Computed values

Calculations on LuCuSn [P63mc] (+1.6% biaxial (10-10) strain at constant perpendicular cell length) with DFT-PBE yield a density of states within about 0.2 eV of the Fermi level of 0.153 states/eV per atom.
With DFT-PBE, we obtain for Cd2SbCl [R-3m] a density of states within about 0.2 eV of the Fermi level of 0.277 states/eV per atom and a mean Fermi velocity of 6.792 10⁵ m/s.
With DFT-PBEsol, we obtain for Ti2S3Se [P3m1] (remark: doubtful) a density of states within about 0.2 eV of the Fermi level of 0.332 states/eV per atom.
Calculations on NbMoN2 [P63/mmc] with DFT (LDA) yield a density of states within about 0.2 eV of the Fermi level of 0.330 states/eV per atom.
Calculations on YAu2Cd [Fm-3m] (using the YAu2In cell parameters) with DFT (LDA) yield a density of states within about 0.2 eV of the Fermi level of 0.538 states/eV per atom and a mean Fermi velocity of 7.258 10⁵ m/s.
With DFT-PBEsol, we obtain for Pt6ZnAl [P4/mmm] (using the Pt6ZnSn cell parameters) a density of states within about 0.2 eV of the Fermi level of 0.847 states/eV per atom.
Calculations on Al4O4TeSe [Cmmm] with DFT (r2SCAN) yield a density of states within about 0.2 eV of the Fermi level of 0.125 states/eV per atom.
Calculations on a sheet of WMoReS6 with MS2 yield a density of states within about 0.2 eV of the Fermi level of 0.436 states/eV per atom.
Calculations on L12 Fe3Pt with DFT-PBE yield a density of states within about 0.2 eV of the Fermi level of 1.093 states/eV per atom, a mean Fermi velocity of 3.139 10⁵ m/s, a spin polarisation near the Fermi level of -65.47 % and a largest spin moment on one atom of 2.796 μB. In experiments on it, the ordered moment is 2.7 μB (for Fe).
With DFT-PBEsol, we obtain for BaSrRu2O6 [P4/mmm] a density of states within about 0.2 eV of the Fermi level of 0.520 states/eV per atom and a spin polarisation near the Fermi level of 5.84 %.
Calculations on rutile-type IrO2 (under biaxial strain of -1.5% in the (001) plane) with DFT (LDA) yield a density of states within about 0.2 eV of the Fermi level of 0.428 states/eV per atom, an energy relative to the unstrained cell of 7.647 meV/atom and a mean in-plane stress, positive in tension of -8.363 GPa.
With DFT-PBEsol, we obtain for MnRuCo2Sn2 [P-3m1] (using the MnRuCo2Ge2 cell parameters) a density of states within about 0.2 eV of the Fermi level of 0.356 states/eV per atom, a spin polarisation near the Fermi level of 74.18 % and a largest spin moment on one atom of 3.066 μB.
Calculations on NaPdGa8 [C2/m] with rVV10 (remark: doubtful) yield a density of states within about 0.2 eV of the Fermi level of 0.301 states/eV per atom.
Calculations on LiCd3 [Fm-3m] (under an applied pressure of 3 GPa) with DFT (LDA) yield a density of states within about 0.2 eV of the Fermi level of 0.249 states/eV per atom and a mean Fermi velocity of 13.38 10⁵ m/s.
With DFT (r2SCAN), we obtain for wurtzite NiO (using the ZnO cell parameters) a density of states within about 0.2 eV of the Fermi level of 0.729 states/eV per atom, a mean Fermi velocity of 2.051 10⁵ m/s, a spin polarisation near the Fermi level of -99.99 % and a largest spin moment on one atom of 1.621 μB. Experiment gives unstrained NiO (Fm-3m) an ordered moment of 1.81 μB (for Ni, neutron diffraction).
Calculations on δ-NbN (using the HfN cell parameters) with PBE+SOC yield a density of states within about 0.2 eV of the Fermi level of 0.570 states/eV per atom, a mean Fermi velocity of 7.350 10⁵ m/s, a shear modulus (Hill average) of 91.79 GPa, a Young's modulus (Hill average) of 240.2 GPa, an elastic constant C11 of 413.7 GPa and an elastic constant C12 of 106.8 GPa. Experiment gives unstrained NbN (Fm-3m) a shear modulus of 165 GPa (Voigt average of elastic constants measured by neutron scattering), a C11 of 608 GPa (295 K, neutron scattering) and a C12 of 134 GPa (295 K, neutron scattering). Experiment gives unstrained NbN (cubic, Fm-3m) a Young's modulus of 360 GPa (298 K).